Crystal & Symmetry & System & Method & Remark & Result & measured \\
\hline
1T-HfS$_{2}$ & P-3m1 & two-dimensional crystal, 3 layers & HSE06@PBE & - & calculated electronic band gap 2.01 eV & bulk HfS2 (CdI2-type layered hexagonal, P-3m1): band gap 2.01 eV (single crystal, 300 K, optical absorption) \\
Al4 Cd1 O8 Zn1 & F-43m & neutral Li$_{\mathrm{i}}$, 28-atom cell & DFT (PBE) & - & largest atomic shift in the host crystal 0.960 Å & - \\
Ge1 Zr1(001) & Fm-3m & 21.6 Å film & DFT (PBEsol) & - & surface energy γ 1.07 J/m2 & - \\
Bi3 Sb1 Te6 & Cm & - & MACE-MPA-0+D3(BJ) (machine-learned potential) & - & volume per atom 33.4 A^3/atom & - \\
As1 Rh2 & Fm-3m & Sn$_{\mathrm{As}}$, 1 in 8 & DFT (PBEsol) & - & substitution energy 1.08 eV & - \\
B2 NiAl & Pm-3m & Zn$_{\mathrm{Al}}$, 1 in 16 & DFT-LDA & - & cell length a 2.836 Å; average distance from the dopant site to its 8 nearest neighbors 2.476 Å; volume change per atom -0.159 % & - \\
Ga1 Mg1 O4 Sc1 & Imma & neutral V$_{\mathrm{Ga}}$, 28-atom cell, from the pure elements & DFT (PBEsol) & - & defect formation enthalpy ΔH$_{f}$ 8.93 eV & - \\
Al1 As2 Ga10 In1 P10 & P1 & - & GFN1-xTB (tight binding) & - & Hill-averaged shear modulus G$_{H}$ 29.94 GPa; Young's modulus E in the Hill approximation 76.76 GPa; frequency of the highest optical mode at Γ in the computed cell 400.8 1/cm; excess enthalpy over a mechanical mixture of Cm Ga$_{5}$AlP$_{5}$As and Cm Ga$_{5}$InP$_{5}$As -9.636 meV/atom & - \\
S2 Se2 Sn1 Ti1 & - & two-dimensional crystal & HSE06 hybrid DFT & doubtful: this k-mesh is coarse for a metal & work function 5.98 eV & - \\
Al1 As3 Ga3 Sb1(11-20) & P3m1 & 4.1 Å film & PBE+D4 & - & calculated electronic band gap 1.72 eV & - \\
Co1 Ir1 Ru2(100) & I4/mmm & 7.4 Å film & DFT-LDA & doubtful: it includes the strain energy of another functional's geometry & surface energy γ 3.64 J/m2 & - \\
C2 Ge1 Sn3 & P3m1 & N$_{\mathrm{C}}$ (site 2 of 2), 12.5% N & PBE+D3(BJ) & - & DOS within ~0.4 eV of E$_{F}$ 0.246 states/eV per atom & - \\
O4 Ti1 Zr1 & Pmma & - & rigid-ion Morse (force field) & - & volume per atom 13.0 A^3/atom & - \\
S1 Se1 Ti1 & R3m & two-dimensional crystal, 3 layers & PBE+D3(BJ) & - & avg. NN distance r$_{NN}$ 2.468 Å; thickness d from the bottommost to the topmost atom 15.10 Å; mean layer spacing 5.989 Å & - \\
Al3 Li1(100) & I4/mmm & 6.1 Å film & PW91 & doubtful: it includes the strain energy of another functional's geometry & surface energy γ 0.86 J/m2 & - \\
As2 S1 Te2(010) & Cm & 3.9 Å film & r2SCAN meta-GGA & - & electron affinity 4.05 eV & - \\